Calculated properties

Formula & Symmetry & observed & Theory & Remark & Result \\
\hline
BaCu2Si3 & Cmcm & - & r²SCAN & - & field gradient Vzz (Ba) 3.34 ×10²¹ V/m²; field gradient's asymmetry (Ba) 0.47; quadrupole coupling size (Ba) 19.0 MHz; highest NQR line (Ba) 9.87 MHz; field gradient Vzz (Cu) -3.34 ×10²¹ V/m²; field gradient's asymmetry (Cu) 0.72 \\
Ti2Mn12P7 & P-6 & - & r²SCAN & - & elastic constant (C11) 234 GPa; elastic constant (C12) 53.1 GPa; elastic constant (C13) 81.4 GPa; elastic constant (C33) 201 GPa; elastic constant (C44) 105 GPa \\
BaPdUO6 & P-31c & - & r²SCAN & - & nearest neighbours (Pd–O) 2.01 Å; nearest neighbours (U–O) 2.09 Å; nearest neighbours (Ba–O) 2.69 Å \\
BaAg2CuF6 & P21/c & - & r²SCAN & - & bulk over shear modulus 4.96; longitudinal sound speed 3.60 km/s; transverse sound speed 1.43 km/s; mean sound speed 1.62 km/s; Debye temperature 194 K; minimum lattice thermal conductivity 0.58 W/(m K) \\
CeNiZn & P-62m & - & r²SCAN & - & interband ε2 (0.5 eV) 80; interband ε2 (0.75 eV) 51; interband ε2 (1 eV) 41; interband ε2 (1.25 eV) 35; interband ε2 (1.5 eV) 32; interband ε2 (2 eV) 21 \\
HfF4 & P21/c & - & HSE06 & - & calculated band gap 8.72 eV \\
Zr4CoNi3 & Pmm2 & - & r²SCAN & metallic, and in good metals electrons carry most of the heat & bulk over shear modulus 4.15; longitudinal sound speed 4.99 km/s; transverse sound speed 2.13 km/s; mean sound speed 2.41 km/s; Debye temperature 282 K; minimum lattice thermal conductivity 0.80 W/(m K) \\
UBN & Cmcm & - & r²SCAN & - & resistivity times mean free path along worst axis 131 ×10⁻¹⁶ Ω m² \\
columbite iron(II) niobate & - & - & r2SCAN+U & - & magnetic moment 0.00 μB per atom \\
Y3IrPd2Al3 & P-62m & - & r²SCAN & - & permittivity at 633 nm (ε1) -1.2; permittivity at 633 nm (ε2) 14 \\
YPd2In5 & Immm & - & r²SCAN & - & volume 22.2 Å³ per atom \\
Sc2UO6 & P4_2/mnm & - & r²SCAN & - & hole mass (in the ab plane) 2.9 m_e; hole mass (along c) 1.3 m_e \\
NbNiB & Cmcm & volume 11.41 Å³/atom (diffraction) & r²SCAN & - & volume 11.1 Å³ per atom \\
Ca2Au3Sb & Fmmm & - & r²SCAN & - & states at the Fermi level per eV per atom of its element (Ca 3d) 0.33; states at the Fermi level per eV per atom of its element (Au 5d) 0.070; states at the Fermi level per eV per atom of its element (Sb 5s) 0.022; states at the Fermi level per eV per atom of its element (Sb 5p) 0.41 \\
ThCo2GeC & Cmcm & - & r²SCAN & - & states at the Fermi level per eV per atom of its element (Th 6d) 0.35; states at the Fermi level per eV per atom of its element (Th 5f) 0.27; states at the Fermi level per eV per atom of its element (Co 3d) 0.75; states at the Fermi level per eV per atom of its element (Ge 4s) 0.031; states at the Fermi level per eV per atom of its element (Ge 4p) 0.18; states at the Fermi level per eV per atom of its element (C 2p) 0.29 \\
Ba3Ni2Zn4 & C2/m & - & r²SCAN & - & volume 25.2 Å³ per atom \\